DFT results

When α-PbO is calculated with PBE0, the calculated band gap is 3.11 eV. In the lab, it shows a band gap of 1.92 eV (α-PbO litharge, tetragonal).
When GdNi4Ga4Al4 (I4/mmm) is calculated with PBE+U, the formation energy from the elements is -0.49 eV per atom.
We ran GW (G₀W₀@PBE) on CsPbCl2Br (P4/mmm, tetragonal) and found that its calculated minimum direct energy gap is 3.034 eV. As measured, CsPbCl2Br (alloy, Pnma) has a band gap of 2.88 eV.
When CuInF4 (Cmmm, orthorhombic) (sheared by +3.6% between the [010] and [100] axes) is calculated with GGA-PBE, the maximum local spin moment is 0.147 μB, the E(ε) − E(0) is 0.358 meV/atom and the shear stress is 0.220 GPa.
We ran r²SCAN on BaTaO3 (Pm-3m, cubic) (at the lattice parameters of BaCeO3) and found that its D(E) averaged from about 0.2 eV below to about 0.2 eV above EF is 0.345 states/eV per atom.
We ran vdW-DF-C09 on MgZnSSe (P3m1, trigonal) (uniaxially strained by +1.6% along [0001]) and found that its calculated minimum direct energy gap is 1.978 eV.
When LiSbTe2 (P-3m1, trigonal) (uniaxially strained by -3% along [0001], zero transverse strain) is calculated with GGA-PBEsol, the E(ε) − E(0) is 4.265 meV/atom and the uniaxial tensile stress (negative in compression) is -1.668 GPa.
When VSe4 (C2/c, monoclinic) is calculated with rev-vdW-DF2, the D(E) averaged from about 0.4 eV below to about 0.4 eV above EF is 0.308 states/eV per atom.